DFT results

r2SCAN meta-GGA predicts that Cd2Zr [I41/amd] (-2.25% biaxial strain parallel to (001)) has a lattice constant a of 4.274 angstrom, a lattice parameter c of 27.63 angstrom, a ρ_calc of 8.319 g/cm³, a mean nearest-neighbor separation of 3.022 angstrom, a minimum first-shell distance around Cd of 3.022 angstrom and a maximum first-shell bond length around cadmium of 3.166 angstrom.
HSE06 hybrid DFT gives Mg4WTe3O16 [C2] (-2% biaxial strain in the (001) plane) a lattice constant a of 9.196 angstrom, a b-axis length of 11.01 angstrom, a lattice parameter c of 6.684 angstrom, a ρ_calc of 5.984 g/cm³, a mean nearest-neighbor separation of 1.891 angstrom and a minimum first-shell distance around Te of 1.827 angstrom.
r2SCAN meta-GGA gives C3MoTaTi [C2] a lattice constant a of 5.369 angstrom, a b-axis length of 9.314 angstrom, a lattice parameter c of 3.101 angstrom, a ρ_calc of 9.463 g/cm³ and a mean nearest-neighbor separation of 2.179 angstrom.
r2SCAN+D3(BJ) gives Se2Te4Zr3 [P-3m1] (-1.5% biaxial strain parallel to (0001)) a lattice constant a of 3.849 angstrom, a lattice parameter c of 19.87 angstrom, a ρ_calc of 6.137 g/cm³, a mean nearest-neighbor separation of 2.822 angstrom, a minimum first-shell distance around Se of 2.705 angstrom and a maximum first-shell bond length around selenium of 2.705 angstrom.
r2SCAN+D3(BJ) predicts that C5H8F4N2O [C2/c] (+0.75% biaxial strain parallel to (001)) has a lattice constant a of 10.20 angstrom, a b-axis length of 10.60 angstrom, a lattice parameter c of 6.743 angstrom, a ρ_calc of 1.786 g/cm³, a mean nearest-neighbor separation of 1.228 angstrom and a minimum first-shell distance around N of 1.409 angstrom. Measurements on C5H8F4N2O (C2/c) find a = 10.33, b = 10.607, c = 6.864 Å (93 K, on the paper's own axes).
HSE06 hybrid DFT gives Ga2BPAs2 [Imm2] (+3% biaxial strain in the (001) plane) a lattice constant a of 3.798 angstrom, a b-axis length of 11.58 angstrom, a lattice parameter c of 5.253 angstrom, a ρ_calc of 4.760 g/cm³, a mean nearest-neighbor separation of 2.207 angstrom and a minimum first-shell distance around B of 2.102 angstrom.
DFT (PBEsol) gives EuPd [Cmcm] a lattice constant a of 3.958 angstrom, a b-axis length of 10.87 angstrom, a lattice parameter c of 4.357 angstrom, a ρ_calc of 9.154 g/cm³ and a mean nearest-neighbor separation of 2.900 angstrom.
DFT (PBEsol) gives N2TaW [P-6m2] (-3.6% biaxial strain parallel to (0001)) a lattice constant a of 2.783 angstrom, a lattice parameter c of 5.861 angstrom, a ρ_calc of 16.59 g/cm³, a mean nearest-neighbor separation of 2.166 angstrom, a minimum first-shell distance around N of 2.158 angstrom and a maximum first-shell bond length around nitrogen of 2.191 angstrom.